First-principles data

[PBE0@PBE] wurtzite AlN (space group P63mc), at 3 GPa: computed E_g = 6.3 eV; vs measured: AlN (wurtzite, P63mc) at ambient pressure: band gap = 6.2 eV (300 K, direct)
[WC] delta-AuSn (space group No. 194): computed E_g = 0.0 eV; vs measured: band gap = 0 eV (B8_1, a metal, no gap)
[r²SCAN+D4] CdCl2 (space group No. 166), under an applied pressure of 1.5 GPa: computed E_g = 4.0 eV; vs measured: CdCl2 (R-3m) at ambient pressure: band gap = 6.4 eV (single crystal, near-normal-incidence reflectance)
[DFT (PBE)] TiSiC2 (space group No. 160), +1.5% (0001) biaxial strain, out-of-plane dimension fixed: computed E_g = 1.3 eV